Simulation summary

Calculations on hexagonal LiO [P63/mmc] (-1.5% biaxial strain in the (0001) plane) with PBE0@PBE yield a calculated smallest direct gap of 5.171 eV. As measured, unstrained LiO (P63/mmc) has an optical gap of 3.0 eV (powder, 295 K, UV/Vis diffuse reflectance).

Calculations on SnSi2O6 [C2] with HSE06+D3(BJ)-ATM yield a calculated smallest direct gap of 5.455 eV.

Calculations on AlBN2 [P-6m2] with PBE+D4 yield a calculated smallest direct gap of 2.250 eV.

With PBE0@PBE, we obtain for Al2YLaO6 [P4/mmm] (-0.8% uniaxial strain along [001]) a calculated smallest direct gap of 5.791 eV.

Calculations on ZrSSe [P3m1] (on the lattice of SnSSe) with GW (G0W0@PBE) yield a calculated smallest direct gap of 2.005 eV.

Calculations on AlInN2 [P3m1] (+3% uniaxial strain along [0001]) with BLYP+D3 yield a calculated smallest direct gap of 0.318 eV. In experiments on Al0.5In0.5N (alloy, wurtzite, P63mc), the optical gap is 2.56 eV (film, sputtered on sapphire, degenerate n-type 10^20-10^21 cm-3, Burstein-Moss shifted).

With DFT-LDA, we obtain for 2H-CuAlO2 [P63/mmc] (at 8 GPa) a calculated smallest direct gap of 2.546 eV.

Calculations on Ga2AlP3O12 [C2] (+3% uniaxial strain along [010]) with TPSS yield a calculated smallest direct gap of 5.000 eV.

With DFT (PBE), we obtain for Ti3ZrO8 [Immm] (+2% biaxial strain in the (001) plane, other dimensions held) a calculated smallest direct gap of 1.948 eV.

Calculations on Ge6SSe2Te3 [C2/m] with DFT (PBE) (remark: doubtful: the gap is so narrow that the bands may be crossed or inverted) yield a calculated smallest direct gap of 0.134 eV.

With GLLB-SC, we obtain for Sc2Ge2Te5 [P-3m1] (-4.5% uniaxial strain along [1-100]) a calculated smallest direct gap of 0.940 eV.

Calculations on ZrHfSn2O6 [P4/mmm] (on the lattice of Sn2HfTiO6) with RPBE yield a calculated smallest direct gap of 1.722 eV.